First-principles data

Within r2SCAN, GaAlO₃ [#33] is found to have an elastic constant (C44) of 95.6 GPa, an elastic constant (C55) of 79.4 GPa and an elastic constant (C66) of 118 GPa.

Within r2SCAN, VRuAs [F-43m] is found to have an elastic constant (C11) of 266 GPa, an elastic constant (C12) of 164 GPa and an elastic constant (C44) of 71.9 GPa.

Within r2SCAN, ordered CuInTe₀.₅S₁.₅ [#5] is found to have an elastic constant (C11) of 99.5 GPa, an elastic constant (C12) of 55.5 GPa, an elastic constant (C13) of 41.7 GPa, an elastic constant (C22) of 87.6 GPa, an elastic constant (C23) of 56.1 GPa and an elastic constant (C33) of 99.5 GPa.

ZrVSi₂O₇ [#5] was studied in r²SCAN+U and HSE06, where its elastic constant (C44) equals 97.9 GPa, its elastic constant (C55) equals 94.9 GPa, its elastic constant (C66) equals 68.5 GPa, its elastic constant (C15) equals -14.1 GPa, its elastic constant (C25) equals 36.9 GPa and its elastic constant (C35) equals 16.2 GPa.

Li6AsS5I [Cc] was studied in r2SCAN, where its elastic constant (C44) equals 15.1 GPa, its elastic constant (C55) equals 14.4 GPa, its elastic constant (C66) equals 15.7 GPa, its elastic constant (C15) equals 1.9 GPa, its elastic constant (C25) equals 0.2 GPa and its elastic constant (C35) equals 0.3 GPa.

Within r2SCAN, YAs3O9 [Cc] is found to have an elastic constant (C44) of 24.3 GPa, an elastic constant (C55) of 18.1 GPa, an elastic constant (C66) of 28.4 GPa, an elastic constant (C15) of -10.9 GPa, an elastic constant (C25) of -1.2 GPa and an elastic constant (C35) of -3.0 GPa.

Within r²SCAN and PBEsol+U, Sm₃FeAlS₇ [#173] is found to have an elastic constant (C11) of 108 GPa, an elastic constant (C12) of 42.8 GPa, an elastic constant (C13) of 49.4 GPa, an elastic constant (C33) of 95.0 GPa and an elastic constant (C44) of 36.5 GPa.

ScAlCO [#186] was studied in r2SCAN, where its elastic constant (C11) equals 362 GPa, its elastic constant (C12) equals 83.6 GPa, its elastic constant (C13) equals 101 GPa, its elastic constant (C33) equals 375 GPa and its elastic constant (C44) equals 116 GPa.

Within r²SCAN+U and PBEsol+U, BiNiRhO₆ [#102] is found to have an elastic constant (C11) of 202 GPa, an elastic constant (C12) of 154 GPa, an elastic constant (C13) of 133 GPa, an elastic constant (C33) of 369 GPa, an elastic constant (C44) of 81.5 GPa and an elastic constant (C66) of 158 GPa.

α-cristobalite SiO₂ was studied in r2SCAN, where its elastic constant (C11) equals 57.4 GPa, its elastic constant (C12) equals 4.5 GPa, its elastic constant (C13) equals -8.8 GPa, its elastic constant (C33) equals 46.7 GPa, its elastic constant (C44) equals 75.1 GPa and its elastic constant (C66) equals 27.8 GPa. As measured, it has a C11 of 59.4 GPa (single crystal, Brillouin scattering), a C12 of 3.8 GPa (single crystal, Brillouin scattering), a C13 of -4.4 GPa (Brillouin scattering), a C33 of 42.4 GPa (single crystal, Brillouin scattering), a C44 of 67.2 GPa (single crystal, Brillouin scattering) and a C66 of 25.7 GPa (Brillouin scattering).

Within r²SCAN+rVV10 and r²SCAN, Au₃NbTe₄ [#215] is found to have an elastic constant (C11) of 61.2 GPa, an elastic constant (C12) of 19.7 GPa and an elastic constant (C44) of 17.1 GPa.

Within r2SCAN, AgCu₂VSe₄ [#111] is found to have an elastic constant (C11) of 69.3 GPa, an elastic constant (C12) of 18.0 GPa, an elastic constant (C13) of 16.1 GPa, an elastic constant (C33) of 56.4 GPa, an elastic constant (C44) of 10.4 GPa and an elastic constant (C66) of 18.4 GPa.

Within r2SCAN, SrPdTeO₆ [#149] is found to have an elastic constant (C11) of 221 GPa, an elastic constant (C12) of 107 GPa, an elastic constant (C13) of 61.9 GPa, an elastic constant (C33) of 117 GPa, an elastic constant (C44) of 44.0 GPa and an elastic constant (C15) of -14.2 GPa.

CdBe₄Te₅ [#119] was studied in r²SCAN+rVV10 and r²SCAN, where its elastic constant (C11) equals 106 GPa, its elastic constant (C12) equals 20.2 GPa, its elastic constant (C13) equals 40.9 GPa, its elastic constant (C33) equals 94.4 GPa, its elastic constant (C44) equals 37.4 GPa and its elastic constant (C66) equals 23.2 GPa.

Ni2ScAsO6 [R3] was studied in r²SCAN+U and HSE06, where its elastic constant (C15) equals -11.9 GPa.

C₅H₄MnN₂O₅ [#4] was studied in r²SCAN+rVV10 and HSE06, where its elastic constant (C46) equals -0.1 GPa.

SnMoO₄ [#109] was studied in r²SCAN+U and HSE06, where its elastic constant (C11) equals 456 GPa, its elastic constant (C12) equals 29.2 GPa, its elastic constant (C13) equals 169 GPa, its elastic constant (C33) equals 438 GPa, its elastic constant (C44) equals 82.8 GPa and its elastic constant (C66) equals 39.5 GPa.

CaZrGe₂O₇ [#5] was studied in r2SCAN, where its elastic constant (C46) equals 26.0 GPa.

Within r²SCAN+U and HSE06, BiNi₂FeO₆ [#146] is found to have an elastic constant (C11) of 300 GPa, an elastic constant (C12) of 139 GPa, an elastic constant (C13) of 124 GPa, an elastic constant (C33) of 253 GPa, an elastic constant (C44) of 83.9 GPa and an elastic constant (C14) of -0.5 GPa.

Within r2SCAN, Li₃SbS₃ [#33] is found to have an elastic constant (C11) of 38.9 GPa, an elastic constant (C12) of 14.5 GPa, an elastic constant (C13) of 16.1 GPa, an elastic constant (C22) of 74.5 GPa, an elastic constant (C23) of 19.1 GPa and an elastic constant (C33) of 55.5 GPa.

LaY₇O₁₂ [#24] was studied in r2SCAN, where its elastic constant (C44) equals 67.1 GPa, its elastic constant (C55) equals 69.8 GPa and its elastic constant (C66) equals 70.3 GPa.

CoMn₂SiO₄ [#8] was studied in r²SCAN+U and HSE06, where its elastic constant (C11) equals 133 GPa, its elastic constant (C12) equals 90.3 GPa, its elastic constant (C13) equals 90.8 GPa, its elastic constant (C22) equals 195 GPa, its elastic constant (C23) equals 92.0 GPa and its elastic constant (C33) equals 108 GPa.

HfSnSi2O7 [C2] was studied in r2SCAN, where its elastic constant (C11) equals 288 GPa, its elastic constant (C12) equals 64.1 GPa, its elastic constant (C13) equals 98.5 GPa, its elastic constant (C22) equals 156 GPa, its elastic constant (C23) equals 106 GPa and its elastic constant (C33) equals 208 GPa.

Within r²SCAN+rVV10 and r²SCAN, HfGeTe₄ [#36] is found to have an elastic constant (C44) of 19.9 GPa, an elastic constant (C55) of 23.7 GPa and an elastic constant (C66) of 15.3 GPa.

Within r2SCAN, KSbB₂O₆ [#9] is found to have an elastic constant (C44) of 61.9 GPa, an elastic constant (C55) of 87.3 GPa, an elastic constant (C66) of 38.5 GPa, an elastic constant (C15) of 27.1 GPa, an elastic constant (C25) of 23.8 GPa and an elastic constant (C35) of 1.6 GPa.

PbBi₂Nb₂O₉ [#36] was studied in r2SCAN, where its elastic constant (C11) equals 110 GPa, its elastic constant (C12) equals 54.1 GPa, its elastic constant (C13) equals 31.1 GPa, its elastic constant (C22) equals 178 GPa, its elastic constant (C23) equals 12.0 GPa and its elastic constant (C33) equals 126 GPa.

Within r²SCAN+rVV10 and r²SCAN, Sr2ZnBiSb [Cmc21] is found to have an elastic constant (C44) of 15.8 GPa, an elastic constant (C55) of 27.7 GPa and an elastic constant (C66) of 33.3 GPa.

Ag3In2GaSe6 [C2] was studied in r²SCAN+rVV10 and r²SCAN, where its elastic constant (C46) equals 0.1 GPa.

Within r2SCAN, ordered Sr₀.₅Ca₁.₅Sn [#26] is found to have an elastic constant (C44) of 19.3 GPa, an elastic constant (C55) of 27.8 GPa and an elastic constant (C66) of 21.3 GPa.

alpha-Ge₃N₄ was studied in r2SCAN, where its elastic constant (C11) equals 322 GPa, its elastic constant (C12) equals 124 GPa, its elastic constant (C13) equals 109 GPa, its elastic constant (C33) equals 347 GPa, its elastic constant (C44) equals 92.8 GPa and its elastic constant (C15) equals -11.9 GPa.

ordered W₀.₅Mo₀.₅TeSe [#187] was studied in r²SCAN+rVV10 and r²SCAN, where its elastic constant (C11) equals 165 GPa, its elastic constant (C12) equals 36.5 GPa, its elastic constant (C13) equals 11.2 GPa, its elastic constant (C33) equals 46.4 GPa and its elastic constant (C44) equals 16.9 GPa.

Within r²SCAN+U and HSE06, CuCoTeO₆ [#7] is found to have an elastic constant (C46) of -0.9 GPa.